| Formula | Symmetry | System | Method | Cell volume per atom [Å^3/atom] | lab value |
|---|---|---|---|---|---|
| L12 LaPb3 | Pm-3m | - | DFT-PBE | 30.8 | volume 29.52 Å³/atom (diffraction) |
| rock salt calcium sulfide | Fm-3m, cubic | - | DFT-r2SCAN | 23.1 | volume 23.03 Å³/atom (diffraction) |
| Na2Au | I4/mcm | - | DFT-r2SCAN | 24.9 | volume 25.31 Å³/atom (diffraction) |
| monoclinic Ir₂GeSi | P2₁/m, monoclinic | - | DFT-r2SCAN | 14.9 | - |
| orthorhombic CuSrPS₄ | Ama2, orthorhombic | - | DFT-r2SCAN | 22.3 | - |
| tetragonal Be₃Li₂S₄ | P-4m2, tetragonal | - | DFT-r2SCAN | 14.1 | - |
| tetragonal Sn₃Pd₂Ni₁₀Te₂ | I4mm, tetragonal | - | DFT-r2SCAN | 14.6 | - |
| AcAuPb | F-43m | - | DFT-r2SCAN | 31.6 | - |
| cubic potassium hexafluoronickelate(IV) | Fm-3m, cubic | - | DFT-r2SCAN | 14.4 | - |
| orthorhombic Cu₃Na₃Se₂S | Cmcm, orthorhombic | - | r2SCAN+rVV10 | 18.8 | - |
| tetragonal AgYBa₂Si₂ | P-4m2, tetragonal | - | r2SCAN+rVV10 | 28.8 | - |
| orthorhombic BeYCsSe₃ | Cmcm, orthorhombic | - | DFT-r2SCAN | 29.4 | - |
| tetragonal AlRe₂ | I4/mmm, tetragonal | - | DFT-PBE | 14.5 | - |
| rhombohedral Au₂Ti₃C₂ | R-3m, rhombohedral | - | r2SCAN+rVV10 | 13.3 | - |
| orthorhombic Bi₂MgBa₂ | Ibam, orthorhombic | - | r2SCAN+rVV10 | 39.1 | - |
| Cs2HgF4 | I4/mmm | - | DFT-r2SCAN | 22.5 | - |
| triclinic CdBi₇O₆Cl₁₁ | P-1, triclinic | - | DFT-r2SCAN | 22.3 | - |
| hexagonal InPd₂Pr | P6₃/mmc, hexagonal | - | DFT-r2SCAN | 21.6 | - |
| orthorhombic ZnCdSiO₄ | I2₁2₁2₁, orthorhombic | - | DFT-PBEsol | 12.4 | - |
| orthorhombic Al₃Ru₂Li | Cmmm, orthorhombic | - | r2SCAN+rVV10 | 13.4 | - |
| tetragonal Ta₃Sr₂K₂O₁₀ | I4/mmm, tetragonal | - | DFT-r2SCAN | 13.5 | - |
| rhombohedral titanium nitride fluoride | R-3m, rhombohedral | - | r2SCAN+rVV10 | 11.0 | - |
| cubic PaTe | Pm-3m, cubic | non-spin-polarized | r2SCAN+rVV10 | 25.6 | - |
| tetragonal PbPt₂La₂ | P4/mbm, tetragonal | - | DFT-r2SCAN | 25.3 | - |